Calculated properties

1. Co3Ag3Cu3InPd2 [P3m1]: MACE-MPA-0 (machine-learned potential) cell volume per atom 16.3 Å3/atom
2. monoclinic BaPb3S4O12 [Pm]: PBEsol (remark: doubtful) electron band mass 1.06 m_e
3. α-cristobalite SiO2 [P41212], (100) facet, 5.1 Å thick layer: PBE calculated Eg (direct) 5.652 eV [experimental value: bulk SiO2 (P42/mnm): optical gap 8.75 eV (single crystal, 290 K, optical absorption threshold)]
4. VCrAs2 [Pmc21], P substituting for As (next to 2 As, 2 Cr and 4 V), 12.5% P: r2SCAN a-axis lattice constant 3.295 Å, unit cell dimension b 6.133 Å, c lattice constant 5.663 Å, average distance from the dopant site to its 8 nearest neighbors 2.529 Å, relative change in volume per atom -1.477 %
5. orthorhombic Ta2O5 [Cmmm], (110) facet, 3.7 Å thick layer: PBE calculated Eg (direct) 2.851 eV [experimental value: bulk Ta2O5 (Amm2): band gap 4.0 eV (powder, diffuse reflectance)]
6. theta-Al2O3 [C2/m], (100) facet, 22.9 Å thick layer: AM05 (remark: doubtful: it includes the strain energy of another functional's geometry) surface formation energy 0.63 J m-2 [experimental value: Al2O3 (phase not stated): mean surface energy 0.905 J/m² (polycrystal)]
7. trigonal ordered Sn0.25Si0.75C [P3m1], (11-20) facet, 6.4 Å thick layer: PET-MAD-S 1.6 (machine-learned potential) surface formation energy 2.14 J m-2
8. zinc-blende AlP [F-43m], (110) facet, 17.5 Å thick layer: PBE surface formation energy 0.90 J m-2
9. InGaBP3 [P3m1], (11-20) surface, 7.5 Å film: PBE+D3 electron affinity χ 4.21 eV
10. antifluorite K2S, (111) facet, 8.5 Å thick layer: LDA VBM depth below vacuum 3.46 eV
11. orthorhombic ordered Ge0.75Si0.25 [Pmn21]: PBEsol cell volume per atom 22.1 Å3/atom
12. tetragonal TiHfCN [P4/mmm], (110) facet, 9.0 Å thick layer: LDA calculated band gap Eg 0.00 eV